Relaxed structures from a DFT study of B on Si's site in Si2CN4 (Aea2)

They can include metastable forms and reference structures, such as a clean host or a free molecule. Learned potentials proposed many of the starting structures, and made any amorphous part.

A periodic cell (BC12N48Si23, net moment 1 μB), relaxed in HSE06 with forces of up to 0.13 eV/Å left:
84
Lattice="10.9346 0 0 5.4673 -6.963 -7.2743 5.4673 6.963 -7.2743" pbc="T T T"
C 16.449 -0.031 -14.311
C 10.91 -0.125 -14.211
N 13.513 1.214 -12.173
C 13.67 0.033 -12.035
N 19.264 -1.23 -11.865
N 13.828 -1.148 -11.871
C 19.125 -0.037 -11.871
N 18.985 1.155 -11.832
Si 13.151 -4.165 -9.706
Si 10.429 -2.854 -9.708
Si 15.854 -2.773 -9.668
Si 11.452 2.786 -9.711
Si 16.942 2.848 -9.692
Si 14.161 4.109 -9.709
Si 8.755 4.188 -9.724
Si 7.621 -4.1 -9.594
N 10.85 -1.229 -9.504
N 16.091 -1.109 -9.488
C 10.958 -0.035 -9.503
C 16.349 0.057 -9.459
N 11.069 1.159 -9.456
N 16.594 1.23 -9.38
N 7.512 3.257 -8.955
N 11.636 -3.826 -8.945
N 8.923 -3.175 -8.943
N 14.351 -3.199 -8.947
N 12.962 3.127 -8.939
N 10.246 3.768 -8.95
N 15.687 3.787 -8.946
N 17.12 -3.554 -8.783
Si 11.494 -4.177 -7.267
B 6.125 -3.498 -7.309
Si 14.252 -2.873 -7.27
Si 8.779 -2.759 -7.288
Si 13.088 2.74 -7.264
Si 7.683 2.861 -7.289
Si 15.802 4.04 -7.255
Si 10.409 4.129 -7.27
N 8.602 -1.092 -7.086
C 8.316 0.07 -7.091
N 8.049 1.237 -7.051
N 5.721 -5.928 -7.025
N 11.139 -5.807 -7.002
N 13.842 -1.251 -6.982
C 13.644 -0.071 -7.026
N 13.441 1.112 -7.017
N 10.831 5.743 -7.02
N 5.151 5.663 -6.762
N 7.412 -3.537 -6.572
N 15.825 -3.151 -6.581
N 13.024 -3.835 -6.519
N 10.254 -3.23 -6.515
N 11.593 3.132 -6.499
N 6.158 3.176 -6.531
N 14.313 3.68 -6.49
N 8.886 3.82 -6.514
Si 7.627 -4.106 -4.951
Si 4.972 -2.836 -4.881
Si 6.005 2.801 -4.85
Si 13.156 -4.174 -4.837
Si 10.399 -2.847 -4.844
Si 11.439 2.794 -4.811
Si 14.165 4.092 -4.811
Si 8.73 4.178 -4.833
N 5.363 -1.213 -4.582
N 10.754 -1.211 -4.588
C 5.509 -0.024 -4.628
C 10.903 -0.021 -4.592
N 5.663 1.165 -4.624
N 11.046 1.17 -4.545
N 6.157 -3.814 -4.107
N 11.637 -3.788 -4.096
N 3.447 -3.183 -4.125
N 8.875 -3.221 -4.11
N 7.506 3.201 -4.099
N 4.762 3.727 -4.098
N 10.238 3.788 -4.068
N 12.935 3.16 -4.025
N 8.305 -1.226 -2.165
N 2.957 -1.132 -2.215
C 2.698 0.041 -2.166
C 8.187 -0.032 -2.221
N 8.067 1.161 -2.227
N 2.436 1.207 -2.072

A periodic cell (BC12N48Si23, net moment 1 μB), relaxed in DD-RSH-CAM with forces of up to 0.11 eV/Å left:
84
Lattice="10.9346 0 0 5.4673 -6.963 -7.2743 5.4673 6.963 -7.2743" pbc="T T T"
C 16.436 -0.02 -14.332
C 10.905 -0.181 -14.235
N 13.478 1.207 -12.155
C 13.666 0.035 -12.039
N 19.294 -1.219 -11.904
N 13.852 -1.138 -11.901
C 19.125 -0.038 -11.904
N 18.955 1.144 -11.866
Si 13.153 -4.162 -9.69
Si 10.428 -2.846 -9.695
Si 15.86 -2.774 -9.657
Si 11.449 2.796 -9.7
Si 16.95 2.837 -9.681
Si 14.166 4.111 -9.694
Si 8.749 4.188 -9.712
Si 7.624 -4.103 -9.58
N 10.806 -1.208 -9.525
N 16.084 -1.105 -9.508
C 10.948 -0.025 -9.526
C 16.367 0.048 -9.487
N 11.094 1.159 -9.489
N 16.642 1.206 -9.423
N 11.65 -3.793 -8.923
N 8.933 -3.197 -8.923
N 14.367 -3.217 -8.93
N 12.947 3.162 -8.923
N 7.505 3.271 -8.932
N 15.676 3.74 -8.926
N 10.233 3.755 -8.931
N 17.133 -3.535 -8.763
Si 11.498 -4.17 -7.253
B 6.128 -3.468 -7.29
Si 14.252 -2.861 -7.264
Si 8.783 -2.758 -7.277
Si 13.079 2.744 -7.257
Si 7.684 2.851 -7.275
Si 10.403 4.138 -7.258
Si 15.803 3.997 -7.24
N 5.727 -5.996 -7.056
N 8.615 -1.086 -7.108
C 13.625 -0.067 -7.062
C 8.323 0.066 -7.11
N 13.39 1.102 -7.061
N 8.045 1.223 -7.077
N 11.159 -5.808 -7.029
N 13.853 -1.233 -7.021
N 10.784 5.766 -7.043
N 5.134 5.622 -6.781
N 7.414 -3.523 -6.55
N 15.822 -3.142 -6.563
N 13.02 -3.807 -6.5
N 10.249 -3.24 -6.496
N 6.168 3.163 -6.506
N 11.6 3.166 -6.479
N 14.319 3.643 -6.469
N 8.893 3.796 -6.495
Si 7.626 -4.102 -4.931
Si 4.971 -2.824 -4.863
Si 13.156 -4.174 -4.828
Si 10.401 -2.843 -4.832
Si 6.006 2.8 -4.828
Si 11.44 2.799 -4.8
Si 14.166 4.091 -4.802
Si 8.73 4.178 -4.824
N 5.32 -1.193 -4.583
N 10.731 -1.198 -4.606
C 5.502 -0.017 -4.619
C 10.908 -0.019 -4.612
N 5.687 1.16 -4.611
N 11.081 1.161 -4.575
N 6.167 -3.777 -4.085
N 11.647 -3.766 -4.077
N 3.455 -3.203 -4.107
N 8.887 -3.234 -4.09
N 7.502 3.22 -4.076
N 4.754 3.717 -4.078
N 12.924 3.188 -4.004
N 10.228 3.767 -4.048
N 8.362 -1.209 -2.183
N 2.966 -1.126 -2.236
C 2.696 0.039 -2.189
C 8.201 -0.026 -2.233
N 8.041 1.155 -2.24
N 2.426 1.197 -2.107

A periodic cell (BC12N48Si23, net moment 1 μB), relaxed in DD-RSH-CAM with forces of up to 0.18 eV/Å left:
84
Lattice="10.9346 0 0 5.4673 -6.963 -7.2743 5.4673 6.963 -7.2743" pbc="T T T"
C 16.434 -0.013 -14.34
C 10.862 -0.165 -14.193
N 13.464 1.206 -12.096
C 13.668 0.034 -12.02
N 19.313 -1.208 -11.919
N 13.871 -1.139 -11.917
C 19.127 -0.03 -11.911
N 18.938 1.148 -11.87
Si 13.15 -4.159 -9.691
Si 10.422 -2.838 -9.693
Si 15.864 -2.789 -9.654
Si 11.455 2.808 -9.7
Si 16.948 2.827 -9.695
Si 14.182 4.117 -9.696
Si 8.741 4.176 -9.711
Si 7.629 -4.11 -9.59
N 10.766 -1.193 -9.503
N 16.105 -1.126 -9.489
C 10.944 -0.015 -9.519
C 16.372 0.032 -9.492
N 11.122 1.164 -9.496
N 16.63 1.194 -9.456
N 11.651 -3.774 -8.925
N 8.93 -3.206 -8.921
N 14.368 -3.222 -8.929
N 7.503 3.249 -8.936
N 12.951 3.184 -8.925
N 15.684 3.722 -8.924
N 10.231 3.76 -8.935
N 17.133 -3.565 -8.767
Si 11.496 -4.161 -7.259
B 6.129 -3.489 -7.291
Si 14.253 -2.851 -7.265
Si 8.769 -2.777 -7.273
Si 7.695 2.836 -7.276
Si 13.087 2.761 -7.263
Si 10.405 4.142 -7.263
Si 15.819 3.984 -7.243
N 8.537 -1.119 -7.091
C 13.635 -0.051 -7.072
C 8.311 0.048 -7.105
N 13.406 1.12 -7.071
N 8.099 1.218 -7.082
N 5.603 -5.958 -6.951
N 11.171 -5.804 -7.041
N 13.856 -1.219 -7.034
N 10.766 5.775 -7.049
N 5.18 5.613 -6.807
N 7.416 -3.569 -6.552
N 15.821 -3.134 -6.566
N 13.014 -3.793 -6.506
N 10.245 -3.236 -6.497
N 6.176 3.139 -6.511
N 11.61 3.181 -6.482
N 14.334 3.647 -6.47
N 8.898 3.792 -6.498
Si 7.621 -4.105 -4.92
Si 4.965 -2.819 -4.868
Si 13.154 -4.167 -4.836
Si 10.396 -2.834 -4.833
Si 6.013 2.799 -4.829
Si 11.449 2.806 -4.806
Si 14.178 4.099 -4.806
Si 8.735 4.174 -4.827
N 5.295 -1.183 -4.593
N 10.722 -1.189 -4.613
C 5.495 -0.01 -4.613
C 10.916 -0.013 -4.627
N 5.698 1.164 -4.587
N 11.107 1.164 -4.601
N 6.164 -3.759 -4.083
N 11.648 -3.756 -4.085
N 3.454 -3.206 -4.106
N 8.883 -3.228 -4.094
N 7.505 3.224 -4.077
N 4.764 3.726 -4.079
N 12.934 3.196 -4.011
N 10.231 3.761 -4.049
N 8.41 -1.197 -2.185
N 2.931 -1.143 -2.226
C 2.685 0.027 -2.188
C 8.21 -0.021 -2.229
N 8.011 1.154 -2.23
N 2.434 1.19 -2.115

A periodic cell (BC12N48Si23, charge +1), relaxed in HSE06 with forces of up to 0.12 eV/Å left:
84
Lattice="10.9346 0 0 5.4673 -6.963 -7.2743 5.4673 6.963 -7.2743" pbc="T T T"
C 10.879 -0.113 -14.28
C 16.45 -0.028 -14.309
N 13.498 1.212 -12.169
C 13.672 0.035 -12.024
N 19.262 -1.229 -11.871
C 19.119 -0.037 -11.873
N 13.851 -1.143 -11.848
N 18.972 1.154 -11.824
Si 13.141 -4.174 -9.712
Si 10.43 -2.84 -9.71
Si 15.837 -2.787 -9.686
Si 11.45 2.791 -9.706
Si 16.951 2.861 -9.695
Si 14.162 4.108 -9.71
Si 8.761 4.178 -9.727
Si 7.643 -4.109 -9.613
N 10.82 -1.217 -9.489
C 10.94 -0.024 -9.496
N 11.06 1.168 -9.456
N 16.161 -1.141 -9.434
C 16.424 0.033 -9.437
N 16.671 1.201 -9.386
N 7.509 3.27 -8.95
N 11.636 -3.813 -8.945
N 8.92 -3.189 -8.939
N 14.357 -3.208 -8.949
N 12.96 3.135 -8.941
N 15.679 3.748 -8.943
N 10.245 3.779 -8.949
N 17.128 -3.543 -8.781
Si 11.495 -4.178 -7.268
B 6.126 -3.494 -7.277
Si 14.249 -2.867 -7.267
Si 8.782 -2.761 -7.28
Si 13.088 2.745 -7.268
Si 7.683 2.863 -7.279
Si 15.804 4.039 -7.255
Si 10.412 4.134 -7.266
N 5.671 -5.913 -7.125
N 8.593 -1.096 -7.095
C 8.312 0.068 -7.097
N 8.042 1.234 -7.064
N 11.144 -5.805 -7.005
N 13.863 -1.246 -6.993
C 13.649 -0.067 -7.035
N 13.434 1.112 -7.029
N 10.825 5.747 -7.013
N 5.147 5.673 -6.801
N 7.412 -3.545 -6.567
N 15.827 -3.149 -6.575
N 13.028 -3.833 -6.52
N 10.255 -3.232 -6.513
N 11.594 3.133 -6.498
N 6.16 3.179 -6.529
N 14.315 3.682 -6.492
N 8.887 3.823 -6.513
Si 7.624 -4.106 -4.937
Si 4.969 -2.827 -4.867
Si 6.001 2.808 -4.85
Si 13.154 -4.179 -4.839
Si 10.396 -2.846 -4.842
Si 11.44 2.786 -4.817
Si 14.169 4.097 -4.818
Si 8.725 4.182 -4.836
N 5.339 -1.203 -4.586
N 10.761 -1.215 -4.584
C 5.499 -0.015 -4.627
C 10.91 -0.025 -4.587
N 5.662 1.172 -4.618
N 11.058 1.165 -4.534
N 6.152 -3.807 -4.102
N 11.632 -3.798 -4.097
N 3.442 -3.185 -4.125
N 8.873 -3.22 -4.11
N 7.505 3.203 -4.099
N 4.761 3.737 -4.096
N 10.238 3.786 -4.073
N 12.938 3.162 -4.028
N 8.345 -1.221 -2.157
N 2.956 -1.13 -2.212
C 2.674 0.034 -2.16
C 8.201 -0.031 -2.214
N 8.06 1.161 -2.22
N 2.399 1.201 -2.059
